First-principles data

Compound; Symmetry; System; Functional; Remark; Result; experiment
A15 Mo₃Pt; Pm3̄n; Pt(Mo)⁰, Pt-rich case, periodic cell with 32 atoms; SCAN; doubtful: it includes the strain energy of another functional's geometry; ΔEf -0.47 eV; -
Sn₂HfGeN₄; Cm; Al(Ge), substituted fraction x = 1/4; GGA-PBE; -; substitution energy E_sub -1.64 eV; -
α-quartz germanium dioxide; P3₁21; (0001) facet, 11.2 Å thick film; GGA-PBE; -; electron affinity 4.99 eV; -
WMo; Imma; (010) surface, 8.9 Å film; GGA-PBEsol; doubtful; D(E) averaged from about 0.2 eV below to about 0.2 eV above EF 0.922 states/eV per atom; -
Zr₄Co₇Ge₆; Im3̄m; -; GGA-PBE; -; D(E) averaged from about 0.4 eV below to about 0.4 eV above EF 0.535 states/eV per atom; -
CoNiGe₂; Pmn2₁; Ni(Co)⁰, supercell of 32 atoms; r²SCAN; -; D(E) averaged from about 0.4 eV below to about 0.4 eV above EF 0.363 states/eV per atom; -
Pt4Bi7Sb; R3; -; PET-OMat-S (machine-learned potential); -; bulk modulus 74 GPa; -
niobium phosphide (NbP); P6̄m2; -; PBEsol+SOC; -; "D(E) averaged from about 0.2 eV below to about 0.2 eV above EF 0.307 states/eV per atom; mean Fermi velocity ⟨vF⟩ 2.990 10⁵ m/s"; -
corundum-type indium oxide; -; (0001) facet, 12.3 Å thick film; HSE06@PBE; -; E_vac − E_VBM 7.44 eV; In2O3 (Ia-3): ionisation energy = 8.15 eV
VW3Si8; Immm; (010) surface, 7.9 Å film; GGA-PBE; -; surface energy per unit area 2.38 J m⁻²; -
BC8 germanium; -; Ga(Ge), substituted fraction x = 1/32; LDA; -; "cell length a 6.878 Å; mean dopant-site bond length (CN = 4) 2.456 Å; volumetric strain based on volume per atom -0.316 %"; -
In2SeS; -; As substituting for Se in a sheet, 1 in 8; HSE06; -; electron affinity 5.44 eV; -
tantalum arsenide (TaAs); I4₁md; (1 1 0) facet, 7.3 Å thick film; MS2; doubtful: it includes the strain energy of another functional's geometry; surface energy per unit area 2.22 J m⁻²; -
Ga₂SeS; P3m1; Te(S) (site 1 of 2), substituted fraction x = 1/8; LDA; doubtful: it includes the strain energy of another functional's geometry; substitution energy E_sub 0.98 eV; -
PdRu; C2/m; -; MACE-MPA-0 (machine-learned potential); -; ΔH_mix from the P63/mmc end members Ru and Pd 213.9 meV atom⁻¹; -
Ca6AsNSb2; Fm-3m; -; WC; -; bulk modulus 49 GPa; -
Sc₄InN₅; Immm; -; AM05; -; "calculated largest gap near EF 0.499 eV; calculated energy separation between the highest filled and lowest empty states 0.499 eV"; -
VTiCN; R3m; -; MACE-MPA-0 (machine-learned potential); -; E_form -1.07 eV atom⁻¹; -
Sb₄SeTe₅; C2/m; (0 1 0) facet, 4.2 Å thick film; r²SCAN; -; E_vac − E_VBM 5.17 eV; -
WTaO₄; P4̄2₁m; Cl(O) (next to 2 Ta and 1 W), substituted fraction x = 1/16; r2SCAN+rVV10; -; D(E) averaged from about 0.4 eV below to about 0.4 eV above EF 0.315 states/eV per atom; -
SiO2; Cc; -; GGA-PBE; -; atomic volume 15.7 Å3/atom; volume = 14.74 Å³/atom (diffraction)
W₂Se₃S; Cm; -; PET-MAD-S 1.6+D3(BJ) (machine-learned potential); -; atomic volume 20.0 Å3/atom; -
AlGa₃PSb₃; Pm; -; GGA-PBEsol; -; bulk modulus 57 GPa; -
PbTi₃O₈; Cmmm; Va(O)⁰ (next to 1 Pb and 2 Ti), 24-atom supercell, referenced to the pure elements; SevenNet-l3i5 (machine-learned potential); -; ΔEf 1.37 eV; -
GeSiCSn; R3m; (11-20) surface, 7.5 Å film; GGA-PBE; -; calculated band-gap energy 0.19 eV; -
Al2GaNb3N8; Pm; -; SevenNet-l3i5 (machine-learned potential); -; E_form -0.79 eV atom⁻¹; -
VMo3; Cmmm; -; PET-OMAD-S (machine-learned potential); without LO-TO splitting; highest phonon wavenumber at q = 0 (without LO–TO splitting) 273 1/cm; -
InGa₃Te₄; P3m1; Zn(In), substituted fraction x = 1/4; MACE-MPA-0 (machine-learned potential); doubtful: it includes the strain energy of another functional's geometry; substitution energy E_sub 0.19 eV; -
Mg4H2O5; P-3m1; sheet, 1 layer; LDA; -; E_vac − E_VBM 3.86 eV; -
PdAuSn₈; C222; -; GGA-PBE; -; "cell length a 6.591 Å; b lattice parameter 11.72 Å; c 6.629 Å; density ρ 8.130 g/cm³; nearest-neighbor distance averaged over all atoms 2.841 Å; minimum nearest-neighbour distance 2.828 Å"; -
Ta2AsP; Imm2; (010) surface, 3.4 Å film; r²SCAN; doubtful: the gap is so narrow that the bands may be crossed or inverted; calculated band-gap energy 0.13 eV; -
wurtzite AlN; P63mc; (11-20) surface, 6.3 Å film; GGA-PBE; -; "nearest-neighbor distance averaged over all atoms 1.830 Å; z_max − z_min of the slab's atomic positions 4.678 Å; minimum nearest-neighbour distance 1.797 Å"; -